Compound; Symmetry; Case; measured; Method; Remark; Result
V2O; P-3m1; -; -; MS2; -; volume 10 Å^3/atom
Sc2ZnGeN4; I-4, #82; -; -; AM05; -; volume 13 Å^3/atom
SrRh2As2; I4/mmm; -; -; PBEsol; -; bulk resistivity at room temperature 43 μΩ cm
stannite Cu2HgSnSe4; I-42m; -; -; PBEsol; without LO-TO splitting; highest-frequency Γ mode without LO–TO splitting 224 cm-1
Na2CO3; P63/mcm, #193; -; -; DD-PBE0; -; calculated E_gap 9.0 eV
Sc3In2Al2N7; R-3m, #166; biaxial ε∥ = +1%, (0001) plane; -; PBE0; -; volume 11 Å^3/atom
WRu2; P63/mmc; -; -; PBEsol; -; "ρph(300 K) in the ab plane 15.12 μΩ cm; phonon contribution to the c-axis resistivity at 300 K 19.46 μΩ cm; λep 0.661; average distance an electron travels between collisions at 300 K 4.477 nm"
HfSnS4; P-3m1, #164; -; -; rVV10; -; "lowest zone-center optical phonon frequency (negative if imaginary) 24.63 cm-1; isotropic average of the lattice thermal conductivity tensor at 300 K 7.904 W/mK; lattice thermal conductivity perpendicular to the c axis at 300 K 11.03 W/mK; direction-averaged lattice contribution to the thermal conductivity at 300 K with every element isotopically pure 8.012 W/mK"
NbTaMo4; Cmmm; -; -; vdW-DF2; -; volume 18 Å^3/atom
NaLaLiInCl6; R3; -; -; HSE06; -; volume 29 Å^3/atom
Sn7Ge; Cm, #8; at 6 GPa; -; r2SCAN; -; "unit-cell edge length a 16.38 Å; b 4.393 Å; c 7.608 Å; density 6.181 g/cm^3; average distance from each atom to its closest neighbor 2.662 Å; minimum distance from Ge to its nearest neighbors 2.600 Å"
Hf4BN3; Pm-3m, #221; -; -; r2SCAN; -; "unit-cell edge length a 4.591 Å; density 13.16 g/cm^3; average distance from each atom to its closest neighbor 2.296 Å"
tetragonal SrRuO3; I4/mcm, #140; biaxial ε∥ = +0.5%, (110) plane; unstrained SrRuO3 (Pnma): volume = 12.08 Å³/atom (diffraction); r2SCAN; -; volume 12 Å^3/atom
NbNiPt; C2/c, #15; -; -; r2SCAN; -; volume 14 Å^3/atom
HfZr2S2Se2Te2; Cm, #8; -; -; r²SCAN+D3(BJ); -; "N(E) within ~0.4 eV of EF 0.159 states/eV per atom; ω_max(Γ) of the simulation cell 314.9 cm-1; Hf3S2Se2Te2–Zr3S2Se2Te2 mixing energy (C2/m endmembers as reference) -3.596 meV/atom"
Y3Co2Ga; P4/mmm, #123; biaxial ε∥ = -1.5%, (001) plane; -; PBEsol; doubtful; net magnetic moment μ 0.2 μB per atom
TiO2-II; Pbcn, #60; uniaxial strain ∥ [010]: +1.2%; -; GFN1-xTB (tight binding); -; "strain energy Es 0.663 meV/atom; uniaxial stress (+ tensile, − compressive) 1.967 GPa"
Hf2ZrSSe5; Cm; +2% biaxial strain in the (001) plane, other dimensions held; -; DD-r²SCANH; -; calculated smallest direct gap 2.281 eV
La2AsTe; R-3m, #166; biaxial ε∥ = -1%, (11-20) plane; -; r2SCAN; -; calculated E_gap 0.0 eV
CdZnAlIn3O8; R3m, #160; -; -; r2SCAN; -; E_f -1.9 eV atom⁻¹
V2S5; P21/m, #11; biaxial ε∥ = +0.5%, (001) plane; -; rVV10; without LO-TO splitting; highest-frequency Γ mode without LO–TO splitting 530 cm-1
MoIrZn; P4mm, #99; -; -; HSE06; without LO-TO splitting; highest-frequency Γ mode without LO–TO splitting 269 cm-1
Li2BeS2; Ibam, #72; -; -; optB88-vdW; doubtful: it includes the strain energy of another functional's geometry; E_f -1.4 eV atom⁻¹
MgZrTeO6; P312, #149; biaxial ε∥ = +3%, (11-20) plane; -; HSE06; without LO-TO splitting; highest-frequency Γ mode without LO–TO splitting 700 cm-1